DFT results

vdW-DF2 gives rock-salt CrN (Fm-3m, no. 225) (remark: without LO-TO splitting) an ω_max(Γ) of 495 1/cm. Experimentally, CrN (Fm-3m) has a highest zone-centre phonon of 403 cm⁻¹ (film, 300 K, far-infrared ellipsometry).